First-principles data

Compound & Symmetry & Functional & V/N [Å³/atom] & experimental value \\
\hline
orthorhombic HfRh & Immm, No. 71 & DFT (r2SCAN) & 17.6 & HfRh (Pm-3m): volume 16.80 Å³/atom (diffraction) \\